Computed values

1. Ru2MoHf3 (space group P4/mmm, #123): HSE06 (remark: without LO-TO splitting) ω_max(Γ) 231 cm⁻¹
2. CaScLi2Ga2 (space group P-3m1): r²SCAN (remark: without LO-TO splitting) ω_max(Γ) 408 cm⁻¹
3. CuCrTe4 (space group P2/m, #10), ε_biax = +3% in the (100) plane, all other strains zero: PBEsol (remark: without LO-TO splitting) ω_max(Γ) 240 cm⁻¹
4. HfAg2BeTe3Se (space group P1, #1): PBEsol (remark: without LO-TO splitting) ω_max(Γ) 450 cm⁻¹
5. GeI2 (space group P3m1): r2SCAN+rVV10 (remark: without LO-TO splitting) ω_max(Γ) 188 cm⁻¹
6. layered LiCoO2 (space group R-3m), +2.4% uniaxial strain along [1-100]: r²SCAN (remark: without LO-TO splitting) ω_max(Γ) 602 cm⁻¹ [expt.: unstrained LiCoO2 (rhombohedral layered, R-3m): highest zone-centre phonon = 595 cm⁻¹ (Raman spectroscopy)]
7. YAgF4 (space group P4/mmm): PET-MAD-S 1.6 (machine-learned potential) (remark: without LO-TO splitting) ω_max(Γ) 415 cm⁻¹
8. B1 PbSe, strained +2.25% in shear between [110] and [001]: LDA (remark: without LO-TO splitting) ω_max(Γ) 68 cm⁻¹ [expt.: unstrained PbSe (NaCl type, Fm-3m): zone-centre TO phonon = 44 cm⁻¹ (77 K)]